Simulation summary

| formula | space group | system | method | remark | E<sub>form</sub> [eV atom⁻¹] | experiment |
|---|---|---|---|---|---|---|
| MgCu<sub>5</sub>Sn | P4/mmm | - | rVV10 | - | 0.04 | - |
| Cd3Pb2Se3TeS | Cm | - | DFT-HSE06 | - | -0.56 | - |
| Sc3FeN | Pm-3m | - | DFT (LDA) | doubtful: it includes the strain energy of another functional's geometry | -0.77 | - |
| Ta<sub>6</sub>C<sub>3</sub>N | R3 | - | PET-MAD-S 1.6 (machine-learned potential) | - | -0.81 | - |
| Cu<sub>2</sub>In<sub>2</sub>SiGeSe<sub>8</sub> | C2 | - | DFT-PBEsol | - | -0.37 | - |
| NiWS<sub>4</sub> | P2/c | - | DFT-PBEsol | - | -0.43 | - |
| KTl3I4 | Cmmm | - | DFT (LDA) | - | -1.04 | - |
| Ba<sub>2</sub>Pt | R-3m | - | DFT-PBEsol | doubtful | -0.61 | - |
| Ba<sub>3</sub>SrPb<sub>2</sub>O<sub>8</sub> | Amm2 | - | MACE-MPA-0 (machine-learned potential) | - | -2.11 | - |
| Hf2TiIrO8 | C2/m | - | DFT-PBEsol | - | -2.72 | - |
| Hf<sub>3</sub>Ga<sub>2</sub> | P4/mbm | - | PET-OMat-S (machine-learned potential) | - | -0.44 | - |
| WGe<sub>2</sub> | P6<sub>2</sub>22 | - | RPA@r2SCAN | - | 0.15 | - |
| ZrNi2In3 | P6/mmm | - | DFT-r2SCAN | - | -0.06 | - |
| Ba<sub>2</sub>PbAl | R3m | - | DFT-r2SCAN | - | -0.39 | - |
| YPd2Sb | P63/mmc | - | DFT-r2SCAN | - | -0.96 | - |
| ScP | P6<sub>3</sub>/mmc | NiAs-type starting geometry | AM05 | - | -1.38 | ScP (Fm-3m): formation enthalpy -343 kJ/mol (298 K, Knudsen effusion at 1767-2209 K) |